First-principles data

HSEsol gives In₃Al₃Ga₄P₄Sb₆ (Cm) (under an applied pressure of 1.5 GPa) a calculated band gap of 0.64 eV. PBEsol predicts that LaCoC2 (P41) has a calculated band gap of 0.00 eV. WC predicts that SnHgCu₂S₂Se₂ (P1) (under an applied pressure of 4 GPa) has a calculated band gap of 0.00 eV. r2SCAN predicts that Sn₅Cd₂S₇ (R3m) (remark: doubtful: the gap is so narrow that the bands may be crossed or inverted) has a calculated band gap of 0.12 eV. HSE06+D3(BJ) predicts that W2TiS2Se4 (P3m1) (-3.6% uniaxial strain along [11-20]) has a calculated band gap of 0.00 eV. mBEEF gives In₄Pd₄Co₄Zr₃Hf (P4̄3m) a calculated band gap of 0.00 eV. HSE06 gives monoclinic CoGe (C2/m) a calculated band gap of 0.00 eV. When CoGe (P213) is measured, the band gap is 0 eV (metallic, no gap). GW (G₀W₀@PBEsol) gives NiNa₂O₃ (C2/m) (keeping the Na₂PdO₃ lattice) a calculated band gap of 1.43 eV. SCAN gives PdSe (R-3m) (on the lattice of PtSe) a calculated band gap of 0.00 eV. In experiments on unstrained PdSe (P42/m), the band gap is 0.2 eV (thermal gap). r2SCAN predicts that WScMg₂O₆ (C2/m) (remark: doubtful: a missing or small moment may come from starting with too little spin, or none) has a calculated band gap of 0.00 eV. GW (G₀W₀@r2SCAN) gives WMn₃O₆ (R3̄) (-1.5% [112̄0] uniaxial strain) (remark: not the ground state) a calculated band gap of 2.07 eV. PBEsol predicts that PbRuNbLi (F4̄3m) has a calculated band gap of 0.50 eV. M05-2X gives ScCN₂F (Cmcm) a calculated band gap of 6.05 eV. PBEsol predicts that Mo₅AlTi (Fmm2) (under an applied pressure of 6 GPa) has a calculated band gap of 0.00 eV. SOGGA11 gives PtNb2S4Se2 (C2/m) (+1.2% biaxial strain in the (010) plane) a calculated band gap of 0.00 eV. HSE06 gives SnSc₅ZrMg (Amm2) a calculated band gap of 0.00 eV. HISS+SOC predicts that bismuth oxyselenide (I4/mmm) has a calculated band gap of 1.16 eV. LDA predicts that C6H5FN2 (P-1) (at 6 GPa) has a calculated band gap of 3.12 eV. r2SCAN+SOC predicts that InAg₂AuSc₄ (R3̄m) has a calculated band gap of 0.00 eV. r2SCAN+D3(BJ) predicts that Ag₂KPCl₆ (R3) has a calculated band gap of 2.72 eV. HSEsol predicts that Pt₂V₂S₆TeSe (Cm) (keeping the Nb₂Pt₂S₆TeSe lattice) has a calculated band gap of 0.00 eV. r2SCAN+D3(BJ) gives β-indium monoselenide (P6₃/mmc) (+1% [0001] uniaxial strain) a calculated band gap of 0.95 eV. Experiment gives InSe (P63/mmc) a band gap of 1.34 eV (as the energy of the lowest free exciton, at 17 K, by optical absorption, on a single crystal). optB86b-vdW predicts that Zn₂BeMnS₄ (I4̄2m) has a calculated band gap of 1.24 eV. HSEsol gives La₂SrTe₂F₄ (I4/mmm) a calculated band gap of 1.18 eV.